| Crystal | Space group | System | Functional | Remark | Theoretical energy band gap [eV] | experimental value |
|---|---|---|---|---|---|---|
| Co2SnPb3 | Fmm2 | - | LDA | - | 0.00 | - |
| BiRhI6 | C2 | -1.5% uniaxial strain along [100] | r2SCANh | - | 1.82 | - |
| GaAlAs2 | P3m1 | +1.5% biaxial strain in the (0001) plane | HSE06 | - | 1.38 | - |
| diphosphorus trisulfide | Pmn21 | - | optB86b-vdW | - | 2.20 | - |
| wurtzite magnesium telluride | - | - | B3LYP | - | 3.75 | band gap = 3.49 eV (β, wurtzite, direct) |
| HfNbPd4 | Pmmm | - | r²SCAN | - | 0.00 | - |
| Sr3Al2As4 | C2/c | - | PBEsol | - | 1.10 | - |
| At2Br | C2 | - | HISS | - | 1.67 | - |
| ZnAsS3 | C2/m | +1.5% biaxial strain in the (001) plane | PBEsol+D3(BJ) | - | 1.26 | - |
| LaAu4Zn | F-43m | - | r2SCAN+D3(BJ) | - | 0.00 | - |
| tetragonal YOF | P4/nmm | +1.5% shear strain between [110] and [001] | CAM-B3LYP | - | 9.65 | unstrained YOF (R-3m): band gap = 7.2 eV (powder) |
| In3Ga2P3Sb2 | R3m | +3% uniaxial strain along [1-100], other dimensions held | PBEsol | - | 0.00 | - |
| Ti2HfZn | I4/mmm | - | HSE06 | - | 0.00 | - |
| Sr2AuBiO6 | C2/m | - | AM05 | - | 1.46 | - |
| HOF | P212121 | - | vdW-DF-cx | doubtful: it relaxed to a cell whose proportions differ from the given one's by over 8% | 3.15 | - |
| bcc sulfur hexafluoride | - | - | LDA | - | 6.27 | - |
| CdBeZn2S4 | P3m1 | - | LC-ωPBE | - | 8.05 | - |
| rock-salt indium phosphide | - | -1.5% uniaxial strain along [111] | M06-SX | - | 0.00 | unstrained InP (sphalerite, F-43m): band gap = 1.3 eV |
| SrZnOTe | P63mc | - | r2SCANh | - | 3.03 | - |
| LaPt2Sn | R-3m | - | HSE06 | - | 0.00 | - |
| SbGa3Se4Te2 | Cm | - | CAM-B3LYP+SOC | - | 3.91 | - |
| IrCoAl2 | Fm-3m | - | r2SCAN+rVV10 | - | 0.00 | - |
| Mg2CdZnO4 | P-4m2 | +1% uniaxial strain along [001], other dimensions held | HSE06 | - | 2.89 | - |
| MgHg5SSe5 | Cm | - | HSE06 | - | 0.58 | - |
| thallium hexafluorophosphate | R-3m | - | GW (G₀W₀@PBEsol) | - | 9.52 | - |
| TlScF6 | R-3 | at 15 GPa | HISS | - | 7.42 | - |
| RuRhCdSn | F-43m | - | HISS | - | 0.00 | - |
| NbBS | R-3m | on the lattice of NbBSe | LDA | - | 0.00 | - |
| wurtzite aluminum antimonide | - | -2.25% biaxial strain in the (0001) plane, other dimensions held | PBEsol | - | 0.94 | unstrained AlSb (F-43m): band gap = 1.6 eV (300 K) |
| Y2SiTe | C2/m | - | PBEsol | - | 0.00 | - |
| IrRhPt10 | I4/mmm | at 3 GPa | r2SCAN+SOC | - | 0.00 | - |
| GaAl2P2Sb | Imm2 | - | PBEsol0 | - | 2.06 | - |